## zirconium titanium hydride (ZrTiH4) (space group P4/mmm)
r2SCAN results
calculated band gap: 0.00 eV

## Ca2HgSn intermetallic (space group Fm-3m)
HSE06 results
calculated band gap: 0.25 eV

## RuGe4P4 (space group P1)
r2SCAN results
calculated band gap: 1.27 eV

## thallium fluoride (TlF3) (space group Fd-3m)
HSE06 results
calculated band gap: 3.50 eV

## CsAlSiS4 (space group I-4)
r2SCAN+rVV10 results
calculated band gap: 4.03 eV

## sodium actinium selenide (NaAcSe2) (space group P-3m1)
HSE06 results
calculated band gap: 3.12 eV

## technetium phosphide (TcP4) (space group P-1)
HSE06 results
calculated band gap: 0.87 eV

## PbSnO2 (space group Imma)
DD-r2SCANH with spin-orbit coupling results
calculated band gap: 1.21 eV

## ErRu2Ge2 (space group I4/mmm)
PBE results
remark: 4f levels left out
calculated band gap: 0.00 eV

## ThI2Cl2 (space group I4122)
PBE results
calculated band gap: 2.56 eV

## Rb2PdI2Br4 (space group I4/mmm)
HSE06 results
calculated band gap: 1.05 eV

## PdSeS (space group Cc)
r2SCAN+rVV10 results
calculated band gap: 0.92 eV
lab value: PdSeS (alloy, Pbca): band gap = 0.65 eV